formula  symmetry  theory  remark  result  experimental value
tetragonal NaSn  I41/amd, tetragonal  r2SCAN meta-GGA  -  energy of formation -0.17 eV/atom  NaSn (I41/acd): formation enthalpy = -12 kcal/mol, or -0.26 eV/atom (298 K)
tetragonal CuZn2AlSe4  I-4, tetragonal  r2SCAN with spin-orbit coupling  -  valley splitting of the valence edge in r2SCAN 0.000 meV  -
trigonal Li2HfN2  P-3m1, trigonal  DD-r2SCANH with spin-orbit coupling  -  theoretical band gap 3.24 eV  -
orthorhombic K2NaInSb2  Ibam, orthorhombic  DFT (PBE)  -  volume 35.5 Å³/atom  -
trigonal MgZrF6 (magnesium hexafluorozirconate)  P-31c, trigonal  r2SCAN0  -  net moment 0.00 μB/atom  -
triclinic ordered Na1.5Li0.5GeO3  P1, triclinic  r2SCAN meta-GGA  -  density 3.37 g/cm³; energy above competing phases 16 meV/atom; cohesive energy 4.45 eV/atom  -
orthorhombic Rh4TlAs3  Imm2, orthorhombic  r2SCAN meta-GGA  -  theoretical band gap 0.00 eV  -
tetragonal V2Ga3  P4/m, tetragonal  r2SCAN meta-GGA  -  shear modulus 76 GPa; Young's modulus 195 GPa  -
monoclinic Cu2Hg2S3  C2, monoclinic  r2SCAN meta-GGA  -  volume 21.9 Å³/atom  -
triclinic NaSb4F13  P1, triclinic  HSE06 hybrid DFT  -  theoretical least direct gap 5.96 eV  -
monoclinic ZnBe3ReN5  P21, monoclinic  r2SCAN+rVV10  -  theoretical band gap 1.51 eV  -
tetragonal LiBePO4 (lithium beryllium phosphate)  I-4, tetragonal  HSE06 hybrid DFT  -  energy of formation -2.60 eV/atom  -
CrWO4  P-1  DFT (PBE)  -  theoretical band gap 0.17 eV  -
TaOs6Ir3  P21/m  DFT (PBE)  -  volume 14.6 Å³/atom  -
tetragonal CuMn2O4 (copper manganite)  I41/a, tetragonal  r2SCAN+U  -  volume 10.5 Å³/atom  CuMn2O4 (Fd-3m): volume = 10.25 Å³/atom (diffraction)
monoclinic Ti4NbGaTe2  C2/m, monoclinic  r2SCAN meta-GGA  -  bulk modulus 134 GPa  -
trigonal NiRhSe2  P-3m1, trigonal  r2SCAN meta-GGA  -  net moment 0.25 μB/atom  -
monoclinic Ca2FeO4  P21/c, monoclinic  r2SCAN+U  the magnetic order is undecided  net moment 0.57 μB/atom  -
orthorhombic VCl2 (vanadium(II) chloride)  Pmma, orthorhombic  r2SCAN+U  -  density 2.99 g/cm³; energy above competing phases 154 meV/atom  VCl2 (P-3m1): density = 3.09 g/cm³ (293 K)
Cs2FeO(PO4)  P21/m  r2SCAN+U  -  volume 19.5 Å³/atom  -
hexagonal Ti6ZnAl  P-6m2, hexagonal  DFT (PBE)  -  volume 16.5 Å³/atom  -
tetragonal MgIBr  I4122, tetragonal  r2SCAN meta-GGA  -  volume 43.6 Å³/atom  -
CsCl-type rubidium bromide  Pm-3m, cubic  DD-RSH-CAM with spin-orbit coupling  -  theoretical excess of the least direct gap over the band gap by DD-RSH-CAM 0.02 eV  -
orthorhombic RbCu2Br3  Cmcm, orthorhombic  r2SCAN meta-GGA  -  net moment 0.00 μB/atom  -
orthorhombic Cs2NiAs2  Cmcm, orthorhombic  r2SCAN+rVV10  -  energy of formation -0.56 eV/atom  -
triclinic ordered Se3Br1.5Cl0.5  P1, triclinic  r2SCAN+D4  -  volume 29.4 Å³/atom  -
rhombohedral K2Mn3Cd5P6  R3m, rhombohedral  r2SCAN+rVV10  -  volume 22.5 Å³/atom  -
B5CN  C2  r2SCAN meta-GGA  -  volume 7.0 Å³/atom  -
orthorhombic Cu2SiS3  Cmc21, orthorhombic  r2SCAN+rVV10  -  density 4.03 g/cm³; energy above competing phases 6 meV/atom; cohesive energy 4.27 eV/atom  density = 3.81 g/cm³ (high-temperature form)
triclinic Cu3S2  P-1, triclinic  r2SCAN meta-GGA  -  volume 15.1 Å³/atom  -
tetragonal SrCoRhSi2  P4/nmm, tetragonal  r2SCAN meta-GGA  -  energy of formation -0.71 eV/atom  -
rhombohedral KTaF6 (potassium hexafluorotantalate)  R-3, rhombohedral  HSE06 hybrid DFT  -  energy of formation -3.39 eV/atom  -